Calculated properties

Formula	Symmetry	measured	Functional	Volume per atom [Å³ per atom]
Be$_{11}$C$_{4}$N$_{2}$	Pm, no. 6	-	r2SCAN+rVV10	7
Y$_{2}$Ni$_{2}$Pb	Cmmm, no. 65	-	r2SCAN	21
Ni$_{4}$Mn$_{5}$F$_{18}$	P321, no. 150	-	r2SCAN+U	12
TlMo$_{3}$S$_{3}$	P6$_{3}$/m, no. 176	-	r2SCAN	21
Sb(AsF$_{6}$)F$_{2}$	P1, no. 1	Sb(AsF6)F2 (P21/m): volume = 15.48 Å³/atom (diffraction)	r2SCAN+D3	14
Ni$_{3}$Pd$_{3}$In$_{2}$Si	P$\bar{6}$2m, no. 189	-	r2SCAN	15
UCoB$_{4}$	Pbam, no. 55	-	r2SCAN	10
PbHgO$_{2}$	R$\bar{3}$m, no. 166	-	r2SCAN+rVV10	20
FeO	I-4m2	FeO (R-3m): volume = 10.04 Å³/atom (12 K, diffraction)	r2SCAN+rVV10	12
Mn$_{3}$CSb	R$\bar{3}$m, no. 166	-	r2SCAN	14
Ba$_{3}$FeAuO$_{4}$	I4/mcm, no. 140	-	r2SCAN	20
K$_{2}$CoI$_{4}$	P2$_{1}$, no. 4	-	r2SCAN+U	42
TaIr$_{7}$	Fm$\bar{3}$m, no. 225	-	r2SCAN	15
NaAlSbCl7	Cc	-	PBE	34
SrCaAu2Ge2	P-6m2	-	r2SCAN	23
FePd$_{3}$H	Pm$\bar{3}$m, no. 221	-	r2SCAN	12